Computed values

- alpha-iron(III) oxide: MS2 elastic modulus C33 396 GPa, elastic modulus C44 163 GPa, elastic modulus C66 117 GPa; vs experiment: C33 299.2 GPa (single crystal, 298 K, ultrasonic), C44 85 GPa (hematite, single crystal, 298 K, sample quality questionable), C66 93.5 GPa (hematite, single crystal)
- LTB (Li2B4O7) [I4_1cd]: rev-vdW-DF2 elastic modulus C33 43.4 GPa, elastic modulus C44 53.9 GPa, elastic modulus C66 54.2 GPa; vs experiment: C33 56.8 GPa (tetragonal (4mm), single crystal), C44 57.3 GPa (tetragonal), C66 46.4 GPa (tetragonal)
- beta1-trinickel silicide: RPBE elastic modulus C33 291 GPa, elastic modulus C44 124 GPa, elastic modulus C66 124 GPa
- rocksalt rubidium fluoride: PBE+D3 elastic modulus C33 57.7 GPa, elastic modulus C44 9.9 GPa, elastic modulus C66 9.9 GPa; vs experiment: C44 9.52 GPa (NaCl structure, single crystal, adiabatic, extrapolated to 0 K)
- α-hafnium: r²SCAN0 elastic modulus C33 248 GPa, elastic modulus C44 82.3 GPa, elastic modulus C66 76.1 GPa; vs experiment: C33 196.9 GPa (single crystal, 300 K), C44 55.7 GPa (hcp, 298 K), C66 57.2 GPa (hcp, single crystal, 73 K, contains 4.1 mass% Zr)
- corundum-type titanium(III) oxide: DFT-PBEsol elastic modulus C33 331 GPa, elastic modulus C44 95.8 GPa, elastic modulus C66 86.1 GPa
- magnesium chromite (MgCr2O4) [Cmcm]: vdW-DF3-opt2 elastic modulus C33 372 GPa, elastic modulus C44 121 GPa, elastic modulus C66 124 GPa
- rhombohedral antimony(III) telluride [R-3m]: PBE+D3 elastic modulus C33 50.2 GPa, elastic modulus C44 35.6 GPa, elastic modulus C66 31.5 GPa